Within PBE0, PdF2 (I41/amd) is found to have a V/N of 15 Å³/atom. Measurements on PdF2 (P42/mnm) find a volume of 13.87 Å³/atom (diffraction).